| Formula | Space group | System | experimental value | Theory | Remark | Result |
|---|---|---|---|---|---|---|
| Mo2AsP | Pmn21 | - | - | DFT (r2SCAN) | - | a 3.314 Å; unit-cell edge length b 5.889 Å; c-axis length 6.313 Å; crystal density 8.028 g/cm³; avg. NN distance rNN 2.476 Å |
| Ag3In | I4/mmm | - | - | hybrid DFT (HSE06) | - | average DOS within approximately ±0.2 eV of the Fermi level 0.255 states/eV per atom; Fermi-surface average of vF 14.57 10⁵ m/s |
| Sb2BiPTe2Se4 | Cm | - | - | SCAN+rVV10 | - | E_form -0.1 eV per atom |
| Sn2Ge3 | Imma | - | - | DFT (PBEsol) | - | average volume per atom 27 Å³/atom |
| Ag2NaCsSe2 | P-3m1 | - | - | DFT (r2SCAN) | - | electron band mass 0.10 mₑ |
| AlIrBe4 | F-43m | - | - | DFT (PBEsol) | - | electron band mass 0.21 mₑ |
| MoMg4TeO10 | Amm2 | - | - | rSCAN | - | harmonic mean of the directional hole effective masses 2.011 mₑ |
| MoVTaP3 | Cm | - | - | DFT (PBEsol) | without LO-TO splitting | maximum zone-center phonon frequency (no LO-TO splitting) 432 cm⁻¹ |
| Pt2CuIn | Fm-3m | - | - | SCAN+rVV10 | - | average volume per atom 15 Å³/atom |
| Al2Ga4InSb7 | R3m | - | - | DFT (r2SCAN) | - | electron band mass 0.03 mₑ |
| Lu2BiPO8 | C2 | - | - | SevenNet-0 (machine-learned potential) | - | K0 138 GPa |
| Ga4V2Ti | I4/mmm | - | - | hybrid DFT (HSE06) | - | C33 279.1 GPa; C44 84.84 GPa; VRH Poisson's ratio 0.230; longitudinal acoustic velocity (polycrystalline average) 6.289 km/s; polycrystalline shear wave velocity 3.723 km/s; Debye temperature ΘD from the average sound velocity 502.0 K |
| tetragonal rutile tin dioxide | - | +1.2% strain applied along the [001] axis | SnO2 (P42/mnm): band gap = 3.5 eV (n-type electrode) | QSGW | - | theoretical band gap Eg 3.8 eV |
| Ga4Ta4ScHf3 | I4mm | - | - | optB88-vdW | - | average DOS within approximately ±0.4 eV of the Fermi level 0.765 states/eV per atom |
| Mg5SSe4 | R3m | - | - | r2SCAN-L | - | E_form -1.4 eV per atom |
| SrBaSeTe | R3m | - | - | PET-OMat-S+D3(BJ) (machine-learned potential) | without LO-TO splitting | maximum zone-center phonon frequency (no LO-TO splitting) 142 cm⁻¹ |
| In2LiSbTe2 | I-4m2 | (110) biaxial strain, ε = -0.75% | - | TM | - | average volume per atom 33 Å³/atom |
| SnNi3 | P63/mmc | - | resistivity = 6.5 μΩ cm (single crystal, 300 K, resistivity with current along c) | DFT (PBEsol) | - | phonon-induced electrical resistivity parallel to the basal plane at 300 K 16.35 μΩ-cm; e-ph resistivity at 300 K (I ∥ c) 6.479 μΩ-cm; dimensionless electron–phonon coupling λel-ph 0.148; electron mean free path at 300 K 12.93 nm |
| Ga2AlInSb3As | Pm | - | - | DFT (r2SCAN) | - | average volume per atom 29 Å³/atom |
| CsCl-type cobalt monosilicide | Pm-3m | +1% strain along the [001] axis, no transverse cell relaxation | - | HSE12s | - | lowest q = 0 optical phonon frequency ν_opt (minus sign if imaginary) 266.3 cm⁻¹ |
| CdZn3Te4 | P-4m2 | +1.6% biaxial strain in the (001) plane | - | Stillinger-Weber (force field) | - | average volume per atom 30 Å³/atom |
| Ba2SrV2O8 | R-3m | - | - | PET-OMat-S+D3(BJ) (machine-learned potential) | - | average volume per atom 16 Å³/atom |
| In2AgZr | P4/mmm | - | - | MACE-MPA-0 (machine-learned potential) | - | E_form -0.2 eV per atom |
| Co3RuAl2 | P4mm | - | - | DFT (PBEsol) | - | net magnetization 0.8 μ_B/atom |
| wolframite indium niobate | - | - | - | OFR2 | - | E_form -2.4 eV per atom |
| Mg3ZnSe4 | R-3m | - | - | DFT (PBEsol) | - | average volume per atom 20 Å³/atom |
| PtLa2Te | R-3m | - | - | DFT (PBEsol) | - | average DOS within approximately ±0.2 eV of the Fermi level 0.564 states/eV per atom; Fermi-surface average of vF 3.000 10⁵ m/s; Hill shear modulus 26.17 GPa; E_VRH 69.29 GPa; C11 97.06 GPa; C12 42.09 GPa |
| Li3ClI2 | Imm2 | (001) biaxial strain, ε = +0.75% | - | DFT (r2SCAN) | - | distance from lithium to the furthest atom in its first coordination sphere 2.469 Å; ε⊥ (normal to the (001) plane) -1.153 % |
| SbTe2 | C2/m | - | - | SevenNet-0+D3(BJ) (machine-learned potential) | without LO-TO splitting | maximum zone-center phonon frequency (no LO-TO splitting) 142 cm⁻¹ |
| RbCsH2Se2 | P1 | - | - | DFT (PBEsol) | - | crystal density 3.439 g/cm³; avg. NN distance rNN 2.053 Å; average distance d_avg from Cs to the 10 nearest atoms 3.502 Å; average distance d_avg from Rb to the 10 nearest atoms 3.517 Å |
| calcium monophosphide | P-6m2 | - | - | DFT (r2SCAN) | - | theoretical min. direct gap 1.514 eV |
| SnCd2K2Te4 | C2/m | - | - | PET-MAD-S 1.6 (machine-learned potential) | - | average volume per atom 35 Å³/atom |